{"formula": "rutile GeO2", "sg": "P42/mnm", "case": "-1% biaxial strain in the (110) plane", "xc": "PBE0", "theoretical band-gap energy [eV]": 4.70, "experimental value": "unstrained GeO2 (rutile, P42/mnm): band gap = 4.68 eV (10 K, optical absorption)"}
{"formula": "4Hb-TaS2", "sg": "P63/mmc", "case": "+1% biaxial strain in the (0001) plane", "xc": "HSE06+D3(BJ)", "theoretical band-gap energy [eV]": 0.00}
{"formula": "Mg2Al2S2Se3", "sg": "P-3m1", "xc": "rVV10", "theoretical band-gap energy [eV]": 1.13}
{"formula": "GaAl2N3", "sg": "I4/mmm", "case": "at 5 GPa", "xc": "r²SCANh", "theoretical band-gap energy [eV]": 4.25, "experimental value": "GaAl2N3 (alloy, P63mc): band gap = 4.87 eV (film, optical transmittance and reflectance)"}
{"formula": "27R-SiC", "sg": "R3m", "case": "-2% uniaxial strain along [0001]", "xc": "r²SCAN+D3(BJ)", "theoretical band-gap energy [eV]": 2.28, "experimental value": "unstrained SiC (6-layer polytype, P63mc): band gap = 3.02 eV (optical)"}
{"formula": "ordered Ge0.25Si0.75", "sg": "R-3", "case": "+0.5% biaxial strain in the (0001) plane", "xc": "LDA", "theoretical band-gap energy [eV]": 0.00}
{"formula": "B2PAs", "sg": "P-4m2", "case": "+1.5% shear strain between [100] and [001]", "xc": "r²SCAN", "theoretical band-gap energy [eV]": 1.22}
{"formula": "Fr2RbH3", "sg": "I4/mmm", "xc": "r²SCAN+D3(BJ)-ATM", "theoretical band-gap energy [eV]": 2.51}
{"formula": "geikielite (MgTiO3)", "sg": "R-3", "xc": "PBEsol+DMFT", "theoretical band-gap energy [eV]": 4.79, "experimental value": "band gap = 3.7 eV (geikielite)"}
{"formula": "orthorhombic InVO4", "xc": "r²SCAN0", "theoretical band-gap energy [eV]": 5.74}
{"formula": "Zr4AlAsN2", "sg": "P-6m2", "case": "on the lattice of Ti4AlAsN2", "xc": "SCAN", "theoretical band-gap energy [eV]": 0.00}
{"formula": "NbRh2Al3", "sg": "P4/mmm", "case": "+2% biaxial strain in the (001) plane, other dimensions held", "xc": "HSE", "theoretical band-gap energy [eV]": 0.00}